First-principles data

PBEsol gives Fe2CoNi in P4mm (+1.5% uniaxial strain along [100]) a volume of 11 Å³ per atom.
PBEsol predicts that Pd4SiGe3 in P2_1/m, No. 11 (under 9 GPa) has a volume of 15 Å³ per atom.
PBEsol gives Cr2TlKF6 in Fm-3m, No. 225 (biaxially strained by +3% in the (001) plane) a volume of 15 Å³ per atom.
PET-MAD-S 1.6 (machine-learned potential) gives hexagonal GaN (uniaxially strained by +1% along [1-100]) a volume of 11 Å³ per atom. Experimentally, unstrained GaN (P63mc) has a volume of 11.52 Å³/atom (diffraction).
MACE-MPA-0 (machine-learned potential) gives filled skutterudite Fe4LaP12 (biaxially strained by -0.5% in the (001) plane) a volume of 14 Å³ per atom. Experimentally, unstrained Fe4LaP12 (Im-3) has a volume of 14.13 Å³/atom (diffraction).
PET-OMAD-S+D3(BJ) (machine-learned potential) gives Sc4Se3Te3 in P2/m, No. 10 a volume of 24 Å³ per atom.
PBEsol gives In2Si2O7 in C2/m, No. 12 a volume of 12 Å³ per atom. Experimentally, it has a volume of 11.89 Å³/atom (300 K, diffraction).
PET-OMat-S (machine-learned potential) gives Re3W in P4/mmm, No. 123 a volume of 15 Å³ per atom.
PBEsol gives Fe3RuC4 in R3, No. 146 a volume of 9 Å³ per atom.
SevenNet-l3i5 (machine-learned potential) predicts that Sn3SiC4 in P-43m (+0.8% biaxial strain in the (001) plane) has a volume of 15 Å³ per atom.
PBEsol gives Ti2La2O5Se in P4/mmm, No. 123 a volume of 14 Å³ per atom.
PBE predicts that PtFeAs in P-62m, No. 189 (biaxially strained by -3.6% in the (0001) plane) has a volume of 15 Å³ per atom.
PET-OMat-S (machine-learned potential) predicts that Sn2Ge3SSe4 in Cm, No. 8 (biaxially strained by -1% in the (001) plane) has a volume of 25 Å³ per atom.
PET-OMat-S (machine-learned potential) predicts that Co2Pd in P-3m1 (+1.5% uniaxial strain along [0001]) has a volume of 13 Å³ per atom.
PET-OMat-S (machine-learned potential) gives Sn3SSe2 in I4/mmm a volume of 27 Å³ per atom.
r2SCAN gives CdZn3O4 in Cm a volume of 13 Å³ per atom.